DFT results

BEEF-vdW run on Au6Si (P4/mmm, no. 123) finished: E_form = 0.02 eV per atom
MACE-MPA-0 (machine-learned potential) run on KIrS2 (R-3m) finished: B0 = 66 GPa
r²SCAN+SOC run on Pd2AgCu3 (P4/mmm, no. 123) finished: density of states N(E) averaged over approximately EF ± 0.4 eV = 0.290 states/eV per atom
PBEsol run on ZnGaAlSe2TeS (P1) finished: electron band mass = 0.17 m_e
HSE06 run on In4GaP2As3 (Cm, no. 8) finished: calculated energy band gap = 0.76 eV
MACE-MPA-0 (machine-learned potential) run on VPt2Al4 (R-3m, no. 166) (remark: not the ground state) finished: c44 = 74.80 GPa, maximum zone-centre phonon frequency ω_max of the modelled cell = 323.9 cm⁻¹, Hill-averaged Poisson ratio = 0.279, longitudinal wave velocity of the polycrystalline aggregate = 5.578 km s⁻¹, transverse wave speed cT in a polycrystalline solid = 3.089 km s⁻¹, Debye temperature from elastic wave velocities = 412.0 K
PBEsol run on Hf3ZrC2S2 (P-3m1, no. 164) finished: density of states N(E) averaged over approximately EF ± 0.4 eV = 0.199 states/eV per atom, relative energy vs. P3m1 ordering = -0.015 meV atom⁻¹
vdW-DF2 run on SiGeO4 (I-4, no. 82) finished: modulus of rigidity (Hill average) = 22.99 GPa, Hill Young's modulus EH = 55.09 GPa, c11 = 67.33 GPa, c12 = -9.53 GPa, c13 = 26.75 GPa
r²SCAN run on Co4Al2Si3Ge (Cm), at 5 GPa finished: calculated energy band gap = 0.00 eV
rSCAN run on RaAgSH (P4/nmm) finished: E_form = -0.85 eV per atom
EAM (force field) run on CoCu2Al2 (I4/mmm, no. 139) (remark: without LO-TO splitting) finished: top zone-centre optical mode = 282 cm⁻¹
r²SCAN+rVV10 run on W3MnSe8 (R-3m, no. 166) finished: E_form = -0.38 eV per atom
HSE06 run on Sc3SiS2 (Immm, no. 71), +1% biaxial strain parallel to (001) finished: average volume per atom = 18.8 Å3/atom
PBEsol run on CaAuBi (P4/nmm) finished: B0 = 42 GPa
optB88-vdW run on AgCoI4 (C2, no. 5) finished: net spin moment = 0.00 μB/atom
PET-OMat-S (machine-learned potential) run on ZrAuSb (Pnma, no. 62) finished: lowest zone-center optical phonon frequency (negative if imaginary) = 30.14 cm⁻¹
HSE06 run on Ba3NiRu2Ir3As6 (F222, no. 22), +2.4% biaxial strain parallel to (100) finished: average volume per atom = 21.8 Å3/atom
PBEsol run on NbNi2Cu3Al2 (P3m1) finished: density of states N(E) averaged over approximately EF ± 0.2 eV = 0.523 states/eV per atom
r²SCAN+SOC run on Nb2RuIrO8 (Imm2, no. 44) finished: maximum local spin moment = 0.715 Bohr magnetons, maximum absolute site-resolved orbital moment m_orb = 0.048 Bohr magnetons
r²SCAN run on K2PdCu2Cl8 (C2/m, no. 12) (remark: doubtful) finished: orientationally averaged effective hole mass (harmonic average) = 1.798 m_e
vdW-DF-C09 run on Ir3Si (I4/mcm, no. 140), -3% biaxial strain parallel to (110) (remark: doubtful: the average over energy may be far from the value at the Fermi level itself, and can even change the other way) finished: density of states N(E) averaged over approximately EF ± 0.2 eV = 0.631 states/eV per atom
HSE06 run on BaMgSeSO8 (R3, no. 146), at 5 gigapascals finished: a-axis lattice constant = 4.888 Å, lattice parameter c = 21.55 Å, density ρ = 4.476 g cm⁻³, average distance from each atom to its closest neighbor = 1.698 Å, shortest Se–neighbor distance in the first coordination shell = 1.630 Å, maximum distance from Se to its first-shell neighbors = 1.643 Å
LDA run on Ti2GaN (P63/mmc), +2.25% uniaxial strain along [0001] finished: calculated energy band gap = 0.00 eV
r²SCAN run on Ag6Ge2O7 (P21, no. 4), ε_[001] = -1%, uniaxial finished: average volume per atom = 14.5 Å3/atom; vs observed: unstrained Ag6Ge2O7 (P21): volume = 14.50 Å³/atom (diffraction)
r²SCAN run on CaCu2Sn2 (C2/m, no. 12) finished: a-axis lattice constant = 10.92 Å, b = 4.223 Å, lattice parameter c = 4.807 Å, density ρ = 6.359 g cm⁻³, average distance from each atom to its closest neighbor = 2.669 Å, β (conventional cell) = 107.6 °; vs observed: a = 10.943, b = 4.222, c = 4.834 Å (diffraction, on the paper's own axes)
SCAN run on 9R perovskite BaSiO3 finished: electron band mass = 0.42 m_e
PBEsol run on B19 TiPt (remark: doubtful: two programs disagree under PBEsol) finished: refractive index n (λ = 589 nm) = 3.368
PBEsol run on NaLiGeTeO6 (R3, no. 146), +2% biaxial strain parallel to (0001) finished: energy relative to the unstrained structure = 8.681 meV atom⁻¹, average in-plane normal stress (+ tensile, − compressive) = 6.097 GPa
rMS-RPBEl run on YP (Cmcm, no. 63) finished: average volume per atom = 22.6 Å3/atom; vs observed: YP (Fm-3m): volume = 22.57 Å³/atom (diffraction)
HSE12s run on CaMgAl4 (F-43m, no. 216) finished: average volume per atom = 20.2 Å3/atom
SevenNet-0 (machine-learned potential) run on ScBi3Ru2O9 (C2/m, no. 12), at 10 gigapascals finished: average volume per atom = 12.6 Å3/atom
rev-vdW-DF2 run on NbF5 (P4/n, no. 85), at 3 gigapascals finished: electron band mass = 2.67 m_e